Co₄PtNi₄ (I4/mmm), uniaxial [100] strain of -2.4%
functional: EAM (force field)
mean atomic volume: 11.2 Å³ per atom

InSnGaF₆ (P3)
functional: r2SCAN+rVV10
mean atomic volume: 15.3 Å³ per atom

RuPN (Cm)
functional: r2SCAN meta-GGA
mean atomic volume: 11.6 Å³ per atom

MoCrSb₄ (Cm), (001) plane strained biaxially by +1.2%
functional: DFT (PBEsol)
mean atomic volume: 20.9 Å³ per atom

Nb (Im-3m)
functional: r2SCAN meta-GGA
mean atomic volume: 18.0 Å³ per atom
measured: volume = 18.56 Å³/atom (diffraction)

Y2Pd6In (P-3m1)
functional: DFT (PBEsol)
mean atomic volume: 18.3 Å³ per atom

Ti₃Mo₂ (R3̄m)
functional: EAM (force field)
mean atomic volume: 16.8 Å³ per atom

Cs₄AsI (R3̄m)
functional: r2SCAN meta-GGA
mean atomic volume: 59.1 Å³ per atom